First-principles data

When Al3B2P5O20 (C2) is calculated with r2SCAN meta-GGA, the optical dielectric constant calculated with r2SCAN is 2.27.
We ran r2SCAN+rVV10 on Cs2VF6 (P-3m1) (remark: the magnetic order is undecided) and found that its maximum local magnetic moment is 0.77 μB, its μ0M is 0.07 T and its magnetic energy difference ΔE = E_other − EFM (lowest-energy other order) is 0.0 meV per magnetic atom.
When ScRh3B (Pmm2) is calculated with DFT (PBEsol), the calculated Eg is 0.00 eV.
When Li3ZnInGe2 (R3m) is calculated with HSE06 with spin-orbit coupling, the Eg,dir − Eg (HSE06+SOC) is 0.18 eV and the HSE06 band gap reduction due to spin-orbit coupling is 0.08 eV.
We ran r2SCAN+U on NaMnAsO4 (Imma) and found that its D_calc is 4.52 g/cm³ and its ΔE vs. competing phases is 71 meV atom⁻¹.
We ran r2SCAN+rVV10 on Li2V3F8 (F222) and found that its maximum local magnetic moment is 2.22 μB, its μ0M is 0.00 T and its magnetic energy difference ΔE = E_other − EFM (lowest-energy other order) is -94 meV per magnetic atom.
When Sr2IrVO6 (C2/m) is calculated with r2SCAN meta-GGA, the net magnetization is 0.00 μB/atom.
We ran r2SCAN meta-GGA on NaLa2Cu3P3 (P63/mmc) and found that its formation enthalpy is -0.92 eV/atom.
We ran DFT (PBE) on B2 GdMg (Pm-3m) and found that its bulk modulus B0 is 37 GPa.
When Ti2Sn3 (Cmce) is calculated with r2SCAN meta-GGA, the V/N is 20.9 A^3/atom.
We ran PBEsol against the same mixture on BiGaO3 (Cm) (compare: mixture) and found that its formation energy with respect to competing phases (PBEsol) is 11 meV atom⁻¹.
When Cs2RhPdH6 (Fm-3m) is calculated with r2SCAN meta-GGA, the net magnetization is 0.00 μB/atom.
When NaYPt2As2 (P63/mmc) (NM calculation) is calculated with r2SCAN meta-GGA, the bulk modulus B0 is 66 GPa.
We ran DFT (PBE) on Nb3IrB3 (Cmcm) and found that its formation enthalpy is -0.73 eV/atom.
We ran r2SCAN meta-GGA on Tl2TiS3 (P21/m) and found that its V/N is 24.0 A^3/atom.
We ran r2SCAN meta-GGA on Pt2CuB2 (P63/mmc) and found that its formation enthalpy is -0.03 eV/atom.
We ran HSE06 hybrid DFT on K6LaSb3 (Cmc21) and found that its calculated Eg is 1.68 eV.
When PaOsSe4 (P2/m) is calculated with r2SCAN+rVV10, the D_calc is 8.50 g/cm³, the ΔE vs. competing phases is 154 meV atom⁻¹, the atomization energy per atom is 5.20 eV/atom and the total density of states (TDOS) at EF is 0.53 per eV per atom.
When Lu3InSe6 (C2/m) is calculated with r2SCAN+rVV10, the V/N is 24.0 A^3/atom.
We ran r2SCAN+rVV10 on CsHSO4 (caesium hydrogen sulfate) (P-1) and found that its net magnetization is 0.00 μB/atom.
We ran DFT (PBE) on ZrGeTe (P4/nmm) and found that its V/N is 22.1 A^3/atom. In experiments on ZrGeTe (P4/nmm), the volume is 21.42 Å³/atom (diffraction).
When Y2PuRu (P4/mmm) is calculated with DFT (PBE), the net magnetization is 0.00 μB/atom.
When CoThI6 (P-31c) is calculated with r2SCAN+U, the formation enthalpy is -0.98 eV/atom.
When LiAsSe2 (Cc) is calculated with DD-r2SCANH with spin-orbit coupling, the Eg^dir − Eg (DD-r2SCANH) is 0.07 eV.
We ran r2SCAN+rVV10 on Cs2Si2S5 (I-42m) and found that its net magnetization is 0.00 μB/atom.
We ran r2SCAN meta-GGA on NaOH (sodium hydroxide) (Pnma) and found that its D_calc is 2.27 g/cm³ and its atomization energy per atom is 3.50 eV/atom. Experimentally, NaOH (Cmcm) has a density of 2.03 g/cm³ and a cohesive energy of 999.75 kJ/mol (enthalpy of atomisation at 298.15 K).
We ran r2SCAN+rVV10 on BaCaP6 (Cm) and found that its net magnetization is 0.00 μB/atom.
When Be3ReN4 (P-43m) is calculated with r2SCAN meta-GGA, the formation enthalpy is -0.68 eV/atom.
When NaAsS2 (P21/c) is calculated with r2SCAN meta-GGA, the energy liberated on incorporation of O2 is 4.45 eV per molecule and the gravimetric O2 uptake in the first step is 19.7 %.
When SrCoCl4 (I41/a) is calculated with r2SCAN+U, the net magnetization is 0.00 μB/atom.
When delta-aluminum oxide hydroxide (Pmn21) is calculated with HSE06 hybrid DFT, the calculated lowest direct bandgap is 7.88 eV, the D_calc is 3.53 g/cm³ and the ΔE vs. competing phases is 38 meV atom⁻¹. Measurements on it find a density of 3.533 g/cm³ (δ).
When Ba2TiO4 (P21/c) is calculated with r2SCAN meta-GGA, the net magnetization is 0.00 μB/atom.